Simulation summary

Ag2HgSnTeS3 in Cm, no. 8 by r²SCAN+rVV10 => average volume per atom 26.1 A^3/atom
Zr3MoN6 in Cmc21, no. 36 by r2SCAN => r2SCAN Boltzmann-transport lattice thermal conductivity κl along the best-conducting direction at 300 K 7.84 W m-1 K-1
Sc5Si2Te2 in Cmce, no. 64 by r2SCAN => shear modulus 48 GPa, modulus of elasticity in tension 119 GPa
Zr5In4 in P63/mcm, no. 193, wavelength: 1550, thickness: 10 by PBEsol => lowest plasma energy ħω_p over all polarisations 1.88 eV, intermediate-to-maximum principal plasma frequency ratio 0.49, power reflection coefficient at 1550 nm 67 %, plasmonic figure of merit −ε′/ε″ at 1550 nm 0.23, lightness in CIE L*a*b* colour space 75, redness (a*) 3
Hf2SiN in P63/mmc, no. 194 by r2SCAN => density ρ 11.23 g/cc, E_compound − E_competing phases 209 meV per atom, cohesive energy of the solid 6.72 eV/atom, DOS at EF 0.33 per eV per atom
rhombohedral Sb in R-3m by r²SCAN+rVV10 => shear modulus 27 GPa, modulus of elasticity in tension 66 GPa [measured: shear modulus = 20.4 GPa, Young's modulus = 77.9 GPa (as-cast)]
LaBiO4 in C2/c, no. 15 by AMSET without the carriers' screening of phonons (r²SCAN's bands fitted to HSE06's, with spin-orbit coupling) => ratio of POP to total scattering rate for electrons in the pristine crystal at T = 900 K 99 %, AMSET peak σS² along the most favourable axis divided by σS² along the least favourable axis at equal n-type doping and 900 K 1.8, maximum n-type power factor along the best axis at 900 K (AMSET) 3.1 μW/(cm K²), electrical conductivity σ calculated with AMSET for 10¹⁹ cm⁻³ electron doping at 900 K 11 S/cm, electron drift mobility μ computed using AMSET at a carrier density of 10¹⁹ cm⁻³ and 900 K 7 cm2/V·s
(001) Li2LaNb2O7 surface in I4/mmm, no. 139 by r2SCAN => surface energy σ 0.85 J/m2
(001) KBaBO3 surface in C2/m, no. 12 by r2SCAN (remark: may be polar) => surface energy σ 0.82 J/m2
Bi2Te in P-3m1 by r²SCAN+rVV10 (remark: without scattering by electrons) => κ_lat along the a axis at 300 K from the phonon Boltzmann equation in r2SCAN 2.02 W m-1 K-1, lattice contribution to the thermal conductivity along b at 300 K (Boltzmann transport, r2SCAN meta-GGA) 2.02 W m-1 K-1, κph ∥ c (300 K, BTE, r2SCAN) 0.69 W m-1 K-1, directionally averaged lattice thermal conductivity κl at 300 K for a monoisotopic composition (Peierls–Boltzmann equation, r2SCAN) 1.58 W m-1 K-1, r2SCAN Boltzmann-transport lattice thermal conductivity κl along the best-conducting direction at 300 K 2.02 W m-1 K-1
Ni34Tc3O40 in I4/mmm, no. 139 by r²SCAN+U => E_f -1.26 eV/atom
LiZn2GaSe4 in I-42m by G0W0 with spin-orbit coupling => computed E_gap 3.08 eV
La3AgSiS7 in P63 by r2SCAN => E_f -1.86 eV/atom
KZn4P3 in R-3m, no. 166 by strained cells' stresses (r²SCAN+rVV10) => longitudinal modulus used as AMSET input 108 GPa
TlPdF6 in P-1, no. 2 by r²SCAN+rVV10 => density ρ 6.47 g/cc, E_compound − E_competing phases 58 meV per atom, cohesive energy of the solid 3.24 eV/atom
Li2BiNi3O8 in P4332 by r²SCAN+U => largest site-resolved magnetic moment 1.03 μ_B, volume magnetization μ0M 0.24 T, energy gain of the FM state over the most stable alternative spin configuration 3 meV per magnetic atom
Sr2Bi2O2Se3 in C2/m, no. 12 by the Bethe-Salpeter equation for an X-ray absorption spectrum (on r²SCAN's bands) => X-ray absorption cross section at the first maximum of the oxygen K edge from the Bethe–Salpeter equation 2.03 Mb
Ba2AuCd5 in Amm2, no. 38 by r²SCAN, with independent particles => Im(ñ) of the film at 248 nm 1.85, n_film(248 nm) 0.94
guyanaite (CrO(OH)) in Pmn21, no. 31 by r²SCAN+U => average volume per atom 7.8 A^3/atom [measured: volume = 7.82 Å³/atom (diffraction)]
(111) LiMg3Pb2 surface in Pn-3m, no. 224 by r2SCAN => surface energy σ 0.50 J/m2
RhCuGa2 in Cmme by r2SCAN => average volume per atom 13.4 A^3/atom
Sr4Se3S in R-3m, no. 166 by Boltzmann equation in r²SCAN+rVV10 => fraction of the phonon thermal conductivity carried by interband tunneling at 300 K (r2SCAN BTE) 2.00 %, highest-to-lowest directional ratio of lattice thermal conductivity κl at 300 K obtained by solving the BTE with r2SCAN force constants 1.09, 300 K lattice thermal conductivity (LTC) in the lowest-κ direction from r2SCAN Boltzmann transport calculations 8.32 W m-1 K-1, average frequency-normalised phonon linewidth at 300 K (Boltzmann transport, r2SCAN) 0.80 %, r2SCAN BTE lattice thermal conductivity at 300 K, averaged over x, y and z 8.82 W m-1 K-1
(107) SrZnBi2 surface in I4/mmm, no. 139 by r²SCAN+rVV10 => electron work function 3.50 eV
zinc-blende GaSb in F-43m, no. 216 by HSE06 => average volume per atom 28.9 A^3/atom
InGa3Se4 in P63mc, no. 186 by Boltzmann equation in r²SCAN+rVV10 => fraction of the phonon thermal conductivity carried by interband tunneling at 300 K (r2SCAN BTE) 0.00 %, highest-to-lowest directional ratio of lattice thermal conductivity κl at 300 K obtained by solving the BTE with r2SCAN force constants 23.84, 300 K lattice thermal conductivity (LTC) in the lowest-κ direction from r2SCAN Boltzmann transport calculations 0.69 W m-1 K-1, average frequency-normalised phonon linewidth at 300 K (Boltzmann transport, r2SCAN) 0.80 %, r2SCAN BTE lattice thermal conductivity at 300 K, averaged over x, y and z 11.25 W m-1 K-1
orthorhombic Ca2Si in Pnma, wavelength: 850, thickness: 1500, diameter: 30, bias: 3, gap: G0W0, bands: hse06 by a photodiode's simulation (drift-diffusion, with G0W0's gap, HSE06's carriers and r²SCAN+rVV10's spectrum) => photodiode 3 dB bandwidth 10.14 GHz, quantum efficiency η at λ = 850 nm 99 %, bandwidth-efficiency product 10.08 GHz, photocurrent density at saturation 1556.3 A/cm²
Cu2HgSiSe3S in Cm, no. 8 by DD-RSH-CAM with spin-orbit coupling => computed DD-RSH-CAM minimum direct gap minus fundamental gap 0.00 eV
CoSn2 in I4/mcm, (301) surface by r2SCAN => surface energy σ 0.81 J/m2
Er2Be2GeO7 in P-421m, no. 113 by r²SCANh => ε(0) 12.1
Co5Si2B in I4/mcm, no. 140 by r2SCAN => average volume per atom 9.9 A^3/atom
wurtzite ZnO by DD-RSH-CAM with spin-orbit coupling => computed E_gap 3.92 eV [measured: band gap = 3.3 eV (hexagonal)]
Er3Ni2Ga4 in P-6, no. 174 by linear response in PBEsol => electron-phonon coupling constant λ 0.38